First-principles data

At the r2SCAN+rVV10 level, orthorhombic BeSiN₂ in #33 shows a calculated bandgap of 5.75 eV.
According to DFT-HSE06, olivine-type Cd2GeO4 in Pnma has a calculated bandgap of 2.81 eV. As measured, it has a band gap of 3.15 eV (indirect).
According to DFT-r2SCAN, ZrTi2W2AlC4 in P63/mmc has a calculated bandgap of 0.00 eV.
At the DFT-r2SCAN level, orthorhombic BeGeN₂ in #26 shows a calculated bandgap of 3.82 eV. Measurements on it find a band gap of 4.9 eV (powder, diffuse reflectance).
At the DFT-HSE06 level, orthorhombic perovskite LaGaO₃ shows a calculated bandgap of 5.42 eV. In the lab, LaGaO3 (Pnma) shows a band gap of 4.4 eV.
At the DFT-PBEsol level, LiHf2Rh in Fm-3m shows a calculated bandgap of 0.00 eV.
At the DFT-HSE06 level, infinite-layer SrCuO2 in P4/mmm shows a calculated bandgap of 2.16 eV. When SrCuO2 (phase not stated) is measured, the optical gap is 1.8 eV (charge-transfer gap).
At the an optimally tuned hybrid with spin-orbit coupling level, rhombohedral NH₄NaLi₂Lu₃Be₂F₁₇ in #146 shows a calculated bandgap of 12.48 eV.